DFT results

formula	space group	case	method	remark	result	expt.
CuBe2GaS4	I-42m, #121	-	HSE	-	calculated minimum direct band gap 3.56 eV; calculated SOC-corrected band gap 3.39 eV	-
Ca2MgTeO6	P21/c, #14	(112) surface plane	r²SCAN+rVV10	-	surface energy 1.73 J/m2	-
Mn4Ta2O9	P-3c1, #165	-	r²SCAN	-	shear modulus 54 GPa; Young's modulus E 146 GPa	-
GaRhF6	R-3, #148	temperature: 300	Boltzmann equation in PET-MAD, on a structure that the potential relaxed and DFT didn't	-	mean LTC at 300 K (phonon Boltzmann equation, machine-learned force field) 16.37 W m-1 K-1; phonon thermal conductivity in the direction of highest conductivity at 300 K from Boltzmann transport calculations with an ML potential 20.21 W m-1 K-1; lowest principal lattice thermal conductivity (LTC) at 300 K from a phonon BTE calculation with a machine learning potential (MLP) 14.45 W m-1 K-1; max-to-min anisotropy ratio of the phonon thermal conductivity at 300 K from BTE calculations with a machine-learned force field 1.40; direction-averaged LTC in the isotopically pure limit at 300 K (MLP-based phonon BTE) 16.40 W m-1 K-1; average phonon linewidth as a percentage of frequency at 300 K from a BTE calculation with a machine learning potential (MLP) 1.80 %	-
Ta5Sb4	I4/m	-	r²SCAN	-	net spin moment 0.00 μB per atom	-
La3Sn	Pm-3m, #221	-	r²SCAN+rVV10	the magnetic order is undecided	site magnetic moment (max.) 0.13 Bohr magnetons; magnetisation μ0M 0.06 T; absolute value of the spin polarization at EF 8 %; magnetic energy difference ΔE = E_other − EFM (lowest-energy other order) 1 meV per magnetic atom	-
Fe2Pd	Fd-3m	-	r²SCAN	-	net spin moment 1.99 μB per atom	-
Ge2Te3	P1, #1	(01-1) surface plane	r²SCAN	-	surface energy 0.13 J/m2	-
RbSnS4	P21/c	-	an optimally tuned hybrid (PBE-based, with a spin-orbit correction)	-	calculated Eg^dir − Eg (optimally tuned hybrid) 0.05 eV	-
Co6GeB2	Immm, #71	Li at infinite dilution	r²SCAN	-	enthalpy of solution of Li -0.03 eV; heat of solution of lithium at its solubility limit 0.45 eV; ΔV_rel(Li) -0.1 Å³	-
Ca2CdAs2	Cmc21, #36	-	optB86b-vdW	-	V/N 24.9 A^3/atom	volume = 25.44 Å³/atom (296 K, diffraction)
Fe3Al2Ge	P-3m1	(10-12) surface	r²SCAN	-	vacuum work function 4.41 eV	-
La3SbO3	C2/m, #12	-	HSE	-	calculated Eg 1.30 eV	-
zircon-type ZrSiO4	-	(100) surface plane	the study of adsorption in HSE06 (starting from r²SCAN's structures)	-	ΔE_ads(H2O) at the HSE06 level -0.89 eV; ΔE_ads(NH3) at the HSE06 level -1.05 eV; adsorption energy of H2O relative to that of NH3 at the HSE06 level 0.16 eV	-
Sr3Ga2O6	R3c, #161	-	r²SCAN	-	theoretical density 4.70 g/cm3; energy relative to competing phases 19 meV per atom; cohesive energy of the solid 5.20 eV per atom	-
Rh16TaW7O48	Fmmm	-	r²SCAN	-	V/N 10.8 A^3/atom	-
pentatungsten trisilicide (W5Si3)	I4/mcm, #140	-	GGA-PBEsol	-	B0 285 GPa	-
AgHg24Zn7Se32	I-42m, #121	-	r²SCAN+rVV10	-	shear modulus 13 GPa; Young's modulus E 37 GPa	-
MgMnO3	R-3	-	HSE06, of the electrons alone, at long wavelengths	-	refractive index n 2.208; n_max − n_min 0.334	-
Er2AsCl2	P-3m1	-	r²SCAN+D4	4f moments left out	net spin moment 0.00 μB per atom	-
Cu3SbTe4	I-42m, #121	-	r²SCAN+rVV10	-	shear modulus 21 GPa; Young's modulus E 56 GPa	-
Cd2MnTe3	P3m1, #156	-	r²SCAN+rVV10	-	flatness of the equilibrium crystal shape 1; surface energy weighted by Wulff facet area fractions 0.43 J/m2	-
Cd4GeSe6	Cc, #9	-	G₀W₀@r²SCAN (with r²SCAN's spin-orbit coupling added)	-	calculated minimum direct band gap (G0W0+SOC) 1.87 eV; calculated G₀W₀+SOC gap difference Eg(direct) − Eg(fundamental) 0.00 eV	-
CaB2C2	I4/mcm, #140	-	HSE	-	calculated Eg 0.98 eV	-